Simulation summary

r²SCANh gives Ba2InSbTe5 in Pnma a volume of 37 Å³ per atom. When it is measured, the volume is 35.34 Å³/atom (153 K, diffraction).